Computed values

Al2LaO6Sc (space group P21/c) by DFT (PBE) -> compression modulus 113 GPa
NaCl-type calcium selenide, under uniaxial strain of -0.75% in the [110] direction by PET-OMat-S+D3(BJ) (machine-learned potential) -> average volume per atom 25.3 Å3/atom
GaLiMg6O8 (space group P4/mmm) by MACE-MPA-0 (machine-learned potential) -> average volume per atom 9.6 Å3/atom
AlGa2InO6 (space group R3) by r2SCAN meta-GGA -> electron effective mass 0.28 m_e
CaHf2O6Sr (space group P4/mmm) by DFT-LDA -> electron effective mass 0.46 m_e
Al6TaTi (space group Cmmm) by EAM (force field) -> average volume per atom 16.8 Å3/atom
TaAs (space group I41md), +1.5% biaxial strain in the (110) plane by r2SCAN meta-GGA -> average volume per atom 17.8 Å3/atom
O8Si3W (space group C2), under uniaxial strain of +1% in the [001] direction by DFT (PBEsol) -> computed band gap 1.21 eV
Cr2Si2Th (space group I4/mmm), +3% (001) biaxial strain, out-of-plane dimension fixed by DFT (PBEsol) -> electronic DOS in a window of about ±0.2 eV centered on the Fermi energy 0.656 states/eV per atom, largest local spin magnetic moment μ_spin 2.298 μ_B, total energy per atom referenced to zero strain 23.75 meV/atom, avg. in-plane stress (+ = tension) 7.533 GPa [experiment: Cr2Si2Th (I4/mmm): ordered moment = 1.2 μB (for Cr, give or take 0.15, at 1.5 K, by neutron diffraction, on a powder)]
titanium dioxide-II, under uniaxial strain of +0.5% in the [001] direction by DFT (PBEsol) -> length of lattice vector a 4.528 Å, b lattice parameter 5.488 Å, length of lattice vector c 4.903 Å, mass density 4.353 g/cc, mean nearest-neighbour (NN) spacing 1.869 Å, minimum first-shell coordination distance d_min of Ti 1.869 Å [experiment: TiO2 (Pbcn): a = 4.531, b = 5.501, c = 4.906 Å (powder, on the paper's own axes); unstrained TiO2 (srilankite, Pbcn): density = 4.39 g/cm³]
BFeNi (space group Amm2), under uniaxial strain of +1% in the [001] direction by DFT (PBE) -> length of lattice vector a 4.208 Å, b lattice parameter 7.082 Å, length of lattice vector c 7.198 Å, mass density 7.764 g/cc, mean nearest-neighbour (NN) spacing 2.131 Å, minimum first-shell coordination distance d_min of Fe 2.149 Å
AlDy3N (space group Pm-3m) by MS2 -> net magnetization 2.91 μ_B/atom
GaInO3 (space group Cm), biaxial ε∥ = +1.5%, (100) plane by DFT (PBE) -> average volume per atom 12.6 Å3/atom [experiment: unstrained GaInO3 (P63/mmc): volume = 11.42 Å³/atom (diffraction)]
antifluorite rubidium selenide (space group Fm-3m), biaxial ε∥ = +1.6%, (110) plane by DFT (PBE) -> frequency of the lowest Γ-point optical mode (negative values denote imaginary frequencies) 71.52 1/cm, direction-averaged optical dielectric constant 3.333, isotropically averaged refractive index n(λ → ∞) 1.825
AsB3Ga3N5 (space group P3m1) by r2SCAN meta-GGA -> computed band gap 0.00 eV
C54-titanium disilicide, biaxial ε∥ = -1.2%, (001) plane by DFT (PBE) -> average volume per atom 13.9 Å3/atom [experiment: unstrained TiSi2 (Fddd): volume = 14.14 Å³/atom (diffraction)]
BCCo2Fe2 (space group Pm), under uniaxial strain of +1.5% in the [100] direction by DFT (PBEsol) -> average volume per atom 9.2 Å3/atom
normal spinel copper(II) gallate by WC -> net magnetization 0.14 μ_B/atom
Hg3Mn4Pd (space group Im-3m) by DFT-LDA -> net magnetization 0.00 μ_B/atom
Cs2S6TaV (space group Fm-3m) by PET-OMAD-S (machine-learned potential) -> ΔHf -0.95 eV atom⁻¹
CoPdSi2 (space group P21) by DFT (PBEsol) -> length of lattice vector a 4.600 Å, b lattice parameter 4.621 Å, length of lattice vector c 4.613 Å, mass density 7.506 g/cc, mean nearest-neighbour (NN) spacing 2.385 Å, interaxial angle β in the conventional cell 91.82 deg
CoMo (space group R-3m), biaxial ε∥ = +0.75%, (0001) plane by DFT (PBE) -> average volume per atom 13.5 Å3/atom
Mg2O3Zn (space group P-3m1), under uniaxial strain of +2% in the [0001] direction by DFT-LDA -> computed band gap 2.75 eV
Al2In2N3Sb (space group P3m1), pressurized to 1 GPa by r²SCAN+D4 -> electronic DOS in a window of about ±0.2 eV centered on the Fermi energy 0.124 states/eV per atom